r²SCAN+U gives CuCrO2 in #141 a minimum splitting between the top two valence bands near the VBM of 0.01 eV, a lowest hole effective mass in any crystal direction of 4.75 m_e, a highest hole effective mass in any crystal direction of 6.55 m_e, a splitting between the top two valence bands at the VBM of 0.24 eV, an energy of the lowest opposite-spin conduction state above the conduction band minimum of 0.00 eV and a depth of the highest opposite-spin valence state below the valence band maximum of 0.00 eV.
Experimentally, WS2 (single-layer 2H, P63/mmc) has a hole mass of 0.45 m_e (monolayer, doped, 85 K, ARPES). r²SCAN+D4 gives WS2 in #187 a minimum splitting between the top two valence bands near the VBM of 2.03 eV, a lowest hole effective mass in any crystal direction of 0.66 m_e, a highest hole effective mass in any crystal direction of 1.08 m_e, a splitting between the top two valence bands at the VBM of 2.18 eV and a mean in-plane effective mass of electrons m_e* of 0.46 m_e.
r²SCAN+D4 predicts that BiBr3 in #148 has a minimum splitting between the top two valence bands near the VBM of 0.05 eV, a lowest hole effective mass in any crystal direction of 3.98 m_e, a highest hole effective mass in any crystal direction of 4.46 m_e, a splitting between the top two valence bands at the VBM of 0.38 eV and a mean valence-band hole mass parallel to the layers of 3.98 m_e.
r²SCAN+D4 gives demicheleite-(I) (BiSI) a minimum splitting between the top two valence bands near the VBM of 0.00 eV, a lowest hole effective mass in any crystal direction of 0.98 m_e, a highest hole effective mass in any crystal direction of 1.93 m_e, a splitting between the top two valence bands at the VBM of 0.12 eV and a limited electron density-of-states effective mass of 1.26 m_e.
r²SCAN+D4 predicts that BC6N in #17 has a minimum splitting between the top two valence bands near the VBM of 0.02 eV, a lowest hole effective mass in any crystal direction of 0.40 m_e, a highest hole effective mass in any crystal direction of 0.58 m_e and a splitting between the top two valence bands at the VBM of 0.05 eV.
r²SCAN+D4 gives ZnIBr in Pmmn a minimum splitting between the top two valence bands near the VBM of 0.00 eV, a lowest hole effective mass in any crystal direction of 0.36 m_e, a splitting between the top two valence bands at the VBM of 0.13 eV and a mean in-plane effective mass of electrons m_e* of 0.28 m_e.
r²SCAN+D4 gives GaGe2Te in R3m a minimum splitting between the top two valence bands near the VBM of 0.20 eV, a lowest hole effective mass in any crystal direction of 0.10 m_e, a highest hole effective mass in any crystal direction of 0.89 m_e, a splitting between the top two valence bands at the VBM of 0.30 eV, a larger of the average electron and hole effective masses of 0.25 m_e and an electron vs. hole anisotropy contrast of 85.8.
r²SCAN+U+rVV10 gives RbMnCl3 in #221 a minimum splitting between the top two valence bands near the VBM of 0.00 eV, a lowest hole effective mass in any crystal direction of 2.49 m_e, a highest hole effective mass in any crystal direction of 2.49 m_e and a splitting between the top two valence bands at the VBM of 0.00 eV.
r²SCAN+D4 predicts that TiGeTe6 in #12 has a minimum splitting between the top two valence bands near the VBM of 0.17 eV, a lowest hole effective mass in any crystal direction of 0.19 m_e, a highest hole effective mass in any crystal direction of 5.32 m_e, a splitting between the top two valence bands at the VBM of 0.37 eV, a larger of the average electron and hole effective masses of 0.33 m_e and an electron vs. hole anisotropy contrast of 2.5.
In the lab, GaSe (P-6m2) shows a hole mass of 1.1 m_e (epsilon (AB stacking), in the basal plane, 85 K, ARPES). r²SCAN+D4 predicts that ε-GaSe has a minimum splitting between the top two valence bands near the VBM of 1.08 eV, a lowest hole effective mass in any crystal direction of 0.16 m_e, a highest hole effective mass in any crystal direction of 1.67 m_e, a splitting between the top two valence bands at the VBM of 1.29 eV, an energy of the lowest opposite-spin conduction state above the conduction band minimum of 0.00 eV and a depth of the highest opposite-spin valence state below the valence band maximum of 0.00 eV.
r²SCAN+D4 gives NbTe4I in #15 a minimum splitting between the top two valence bands near the VBM of 0.19 eV, a lowest hole effective mass in any crystal direction of 0.37 m_e, a highest hole effective mass in any crystal direction of 2.01 m_e, a splitting between the top two valence bands at the VBM of 0.28 eV, an in-plane electron mass anisotropy m*_max/m*_min of 6.2 and a smallest principal electron effective mass in the layer plane of 0.36 m_e.
r²SCAN+D4 gives AgCuI2 in #216 a minimum splitting between the top two valence bands near the VBM of 0.00 eV, a lowest hole effective mass in any crystal direction of 0.99 m_e, a highest hole effective mass in any crystal direction of 0.99 m_e, a splitting between the top two valence bands at the VBM of 0.00 eV, a max(m_e*, m_h*) over all directions of 0.99 m_e and a DOS effective mass (electron or hole, whichever is larger) of 2.69 m_e.
r²SCAN+U predicts that double perovskite La2FeCrO6 in R-3 has a minimum splitting between the top two valence bands near the VBM of 0.03 eV, a lowest hole effective mass in any crystal direction of 3.78 m_e, a highest hole effective mass in any crystal direction of 4.89 m_e and a splitting between the top two valence bands at the VBM of 0.16 eV.
r²SCAN+D4 gives Ag3AuI4 in #111 a minimum splitting between the top two valence bands near the VBM of 0.00 eV, a lowest hole effective mass in any crystal direction of 0.69 m_e, a highest hole effective mass in any crystal direction of 0.87 m_e, a splitting between the top two valence bands at the VBM of 0.00 eV and a mean in-plane effective mass of electrons m_e* of 0.24 m_e.
r²SCAN+D4 gives Ga4P3HS in Pmn21 a minimum splitting between the top two valence bands near the VBM of 0.23 eV, a lowest hole effective mass in any crystal direction of 0.14 m_e, a splitting between the top two valence bands at the VBM of 0.28 eV, a mean valence-band hole mass parallel to the layers of 0.22 m_e, an energy of the lowest opposite-spin conduction state above the conduction band minimum of 0.00 eV and a depth of the highest opposite-spin valence state below the valence band maximum of 0.00 eV.
r²SCAN+D4 gives Ge3Te2Se in #156 a minimum splitting between the top two valence bands near the VBM of 0.43 eV, a lowest hole effective mass in any crystal direction of 0.27 m_e, a highest hole effective mass in any crystal direction of 0.85 m_e, a splitting between the top two valence bands at the VBM of 0.57 eV and a complexity factor N_v*K* for electrons of 8.8.
r²SCAN+D4 gives BiCdAsBr2 in P3m1 a minimum splitting between the top two valence bands near the VBM of 0.00 eV, a lowest hole effective mass in any crystal direction of 0.71 m_e, a highest hole effective mass in any crystal direction of 0.75 m_e, a splitting between the top two valence bands at the VBM of 0.00 eV and a mean valence-band hole mass parallel to the layers of 0.71 m_e.
r²SCAN+D4 predicts that AgI in F-43m has a minimum splitting between the top two valence bands near the VBM of 0.00 eV, a lowest hole effective mass in any crystal direction of 0.83 m_e, a highest hole effective mass in any crystal direction of 0.83 m_e and a splitting between the top two valence bands at the VBM of 0.00 eV.
r²SCAN+D4 gives W2Se3S in P-6m2 a minimum splitting between the top two valence bands near the VBM of 0.31 eV, a lowest hole effective mass in any crystal direction of 0.79 m_e, a splitting between the top two valence bands at the VBM of 0.35 eV and a mean valence-band hole mass parallel to the layers of 0.79 m_e.
r²SCAN+U+rVV10 predicts that Cr2O3 in R-3c has a minimum splitting between the top two valence bands near the VBM of 0.00 eV, a lowest hole effective mass in any crystal direction of 5.24 m_e, a highest hole effective mass in any crystal direction of 5.36 m_e and a splitting between the top two valence bands at the VBM of 0.26 eV.
r²SCAN+D4 gives PtS in #84 a minimum splitting between the top two valence bands near the VBM of 0.00 eV, a lowest hole effective mass in any crystal direction of 0.69 m_e, a highest hole effective mass in any crystal direction of 6.20 m_e, a splitting between the top two valence bands at the VBM of 0.00 eV and a limited electron density-of-states effective mass of 0.72 m_e.
r²SCAN+D4 gives Ga2PSCl in #156 a minimum splitting between the top two valence bands near the VBM of 0.00 eV, a lowest hole effective mass in any crystal direction of 0.54 m_e, a highest hole effective mass in any crystal direction of 23.67 m_e, a splitting between the top two valence bands at the VBM of 0.00 eV, a mean valence-band hole mass parallel to the layers of 0.54 m_e and an energy of the lowest opposite-spin conduction state above the conduction band minimum of 0.00 eV.
r²SCAN+D4 gives AlGeTe3 in #162 a minimum splitting between the top two valence bands near the VBM of 0.00 eV, a lowest hole effective mass in any crystal direction of 0.40 m_e, a highest hole effective mass in any crystal direction of 1.80 m_e, a splitting between the top two valence bands at the VBM of 0.34 eV and a mean valence-band hole mass parallel to the layers of 0.40 m_e.
r²SCAN+U gives La2CuFeO6 in #225 a minimum splitting between the top two valence bands near the VBM of 0.00 eV, a lowest hole effective mass in any crystal direction of 0.44 m_e, a highest hole effective mass in any crystal direction of 0.44 m_e and a splitting between the top two valence bands at the VBM of 0.00 eV.